With mBEEF, we obtain for RuCr₃Ta₄N₄ in No. 107 an energy relative to the composition-weighted average of TaCrN and TaRuN in their P4/nmm forms of 3.427 meV/atom.
Calculations on RuZr₂N₃ in No. 164 with DFT-PBEsol yield a C33 of 443.5 GPa, a C44 of 191.0 GPa, a Drude plasma energy ħω_p averaged over directions of 4.886 eV, a free-carrier plasma energy in the ab plane of 4.543 eV, a bare c-axis plasma frequency ωp,c of 5.509 eV and a (ρλ)_avg over directions of 12.44 10⁻¹⁶ Ω m².
Calculations on CaCu₂GeTe₄ in No. 121 with PET-OMAD-S (machine-learned potential) (remark: without LO-TO splitting) yield an ω_max(Γ) of 223 cm^-1.
With AM05, we obtain for CN in No. 58 a mean electronic dielectric constant ε∞ of 5.279 and a static refractive index n(0) averaged over directions of 2.298. When CN (Pbca) is measured, the refractive index is 1.462 (film, at 670 nm, 100 K, two-laser interferometry).
With DFT-PBEsol, we obtain for HfAgScS₄ in No. 74 a mh* (harmonic average over directions) of 0.324 m₀, a GH of 25.67 GPa, a Hill Young's modulus EH of 69.62 GPa, a ν (Hill average) of 0.356 and a longitudinal sound speed in the polycrystalline material of 4.719 km/s.
Calculations on MgCa₂Te₃ in No. 63 with PET-OMAD-S (machine-learned potential) (remark: doubtful: the cell and its end members may not have kept one structure) yield an energy relative to the composition-weighted average of MgTe and CaTe in their P63mc forms of 26.76 meV/atom.
With DFT-PBEsol, we obtain for LuSrBaAsO₆ in No. 216 a computed Eg of 3.29 eV.
With hybrid DFT (HSE06), we obtain for TiW₄Ta₂ in No. 166 an electronic density of states near the Fermi level (within about 0.2 eV) of 0.748 states/eV per atom, a GH of 89.29 GPa, a Hill Young's modulus EH of 239.9 GPa, a C11 of 381.1 GPa, a C12 of 195.0 GPa and a C13 of 181.4 GPa.
With rev-vdW-DF2, we obtain for 1T-hafnium(IV) selenide (-2% uniaxial strain along [0001]) an atomic volume of 24.5 Å3/atom.
Calculations on AlInSc₂N₄ in No. 156 with DFT-PBEsol yield a static dielectric constant ε0 of 12.8.
Calculations on silver monofluoride in No. 194 (+2.4% biaxial strain in the (0001) plane) with LAK yield an atomic volume of 15.4 Å3/atom. As measured, unstrained AgF (Fm-3m) has a volume of 14.89 Å³/atom (diffraction).
Calculations on AlGaCu₂SeS₃ in No. 1 with PET-OMAD-S+D3(BJ) (machine-learned potential) yield a GH of 30.93 GPa, a Hill Young's modulus EH of 83.08 GPa, a ν (Hill average) of 0.343, a longitudinal sound speed in the polycrystalline material of 5.351 km/s, a transverse acoustic velocity vT in polycrystalline form of 2.617 km/s and a Debye temperature ΘD from the average sound velocity of 331.9 K.